zincblende Si0.5Ge0.5, ε = +2.25% along [110], all other strain components zero by r2SCAN (remark: without LO-TO splitting) -> highest optical phonon frequency at Γ 411 cm^-1 [expt.: Si0.5Ge0.5 (diamond-type random alloy, Fd-3m): highest zone-centre phonon = 490 cm⁻¹ (film, 300 K, Raman scattering)]
ZrNbTiN3 (P-3m1) by SevenNet-l3i5 (machine-learned potential) -> ΔEf -1.46 eV atom⁻¹
InAlNSb (P3m1) by PBEsol -> wavenumber of the lowest-lying optical phonon at the Brillouin zone centre (negative if imaginary) 59.33 cm^-1
Ba2CdTeO6 (R-3), (0001)-plane biaxial strain: +2.4% by SevenNet-0+D3(BJ) (machine-learned potential) -> volume per atom 15.4 Å3/atom
V2WC2 (R3m) by r2SCAN -> room-temperature resistivity 30.9 uOhm cm
BaGa (R-3m), +3% uniaxial strain parallel to [11-20] by HISS -> calculated band-gap energy 0.00 eV
PbGe3 (R-3m) by LDA -> ΔEf 0.14 eV atom⁻¹
NaAl2S3I (Cm) by PBEsol -> total (electronic + ionic) dielectric constant 7.2
Ag4Pt2InAl (P-6m2) by r2SCAN -> ρ_calc 10.94 g/cc, average nearest-neighbor distance 2.683 Å, a 4.460 Å, c 8.489 Å, average of the 11 shortest interatomic distances from the Ag site 2.920 Å
InGe (Fd-3m) by LDA -> average DOS within approximately ±0.2 eV of the Fermi level 0.511 states/eV per atom
TaW3N4 (Cmm2) by r2SCAN+D3(BJ) -> average DOS within approximately ±0.2 eV of the Fermi level 0.439 states/eV per atom
Ca2OBrI (C2/m) by r2SCAN -> wavenumber of the lowest-lying optical phonon at the Brillouin zone centre (negative if imaginary) 45.02 cm^-1, ⟨ε∞⟩ 3.293, orientationally averaged refractive index in the long-wavelength limit 1.815
Y3In (P4/mmm) by MS2 -> average DOS within approximately ±0.2 eV of the Fermi level 1.115 states/eV per atom, mean Fermi velocity ⟨vF⟩ 2.300 10⁵ m/s
InGaB3N5 (Cm) by PBEsol -> volume per atom 8.3 Å3/atom
LaAgPt2Al2 (Cccm) by r2SCAN (remark: doubtful: the cell and its end members may not have kept one structure) -> excess enthalpy over a mechanical mixture of P6/mmm LaAg3Al2 and P6/mmm LaPt3Al2 24.68 meV per atom
LaSc5O9 (Cm), -2.4% uniaxial strain along [010] by r2SCAN -> calculated band-gap energy 3.56 eV
SrSb2Sc2O7 (R32) by HSE06 -> calculated band-gap energy 4.45 eV
CaSr2Sb2 (P-3m1) by LDA -> calculated band-gap energy 0.23 eV
FeNi5 (P-6m2) by PET-OMat-S (machine-learned potential) -> volume per atom 10.9 Å3/atom
BiSb3Te6 (Cm) by r2SCAN+rVV10 -> calculated band-gap energy 0.25 eV [expt.: BiSb3Te6 (alloy, R-3m): band gap = 0.17 eV (FTIR absorption edge)]
Ti2Ge3C5 (R3m) by r2SCAN -> ΔEf 0.06 eV atom⁻¹
CaSc2TiO6 (R-3) by r2SCAN+rVV10 -> volume per atom 13.0 Å3/atom
Cs2SrSn2Se3S (Cm) by PBEsol -> electron band mass 0.36 m0
HfV2WO10 (P4) by LDA -> calculated minimum direct band gap 1.226 eV
MgLaCuP2 (P3m1) by r2SCAN -> hole eff. mass (directional harmonic avg.) 0.422 m0
CaTe (P63/mmc) by r2SCAN -> a 4.460 Å, c 7.649 Å, ρ_calc 4.226 g/cc, average nearest-neighbor distance 3.207 Å, shortest Te–neighbor distance in the first coordination shell 3.207 Å, longest Te–neighbour distance in the first coordination sphere 3.207 Å [expt.: CaTe (B1, Fm-3m): density = 4.33 g/cm³]
α-Ge3N4, (11-20)-plane biaxial strain: +2.4% by LDA -> energy difference ΔE with respect to the unstrained lattice 15.18 meV per atom, average of the two in-plane principal stresses (tension taken as positive) 8.309 GPa
LiAuH2 (R-3m), -2% uniaxial strain parallel to [11-20] by LDA (remark: without LO-TO splitting) -> highest optical phonon frequency at Γ 2009 cm^-1
Mg4SeTe3 (R3m), -2.4% biaxial strain in the (0001) plane, other dimensions held by HSE06 -> calculated minimum direct band gap 2.875 eV
Ti2MoRu (Fm-3m) by LDA -> ΔEf -0.41 eV atom⁻¹
Hf3Se4Te2 (C2/m) by optB88-vdW -> volume per atom 28.0 Å3/atom
Pt2CuZn (P4/mmm) by OFR2 -> average DOS within approximately ±0.2 eV of the Fermi level 0.463 states/eV per atom, mean Fermi velocity ⟨vF⟩ 5.748 10⁵ m/s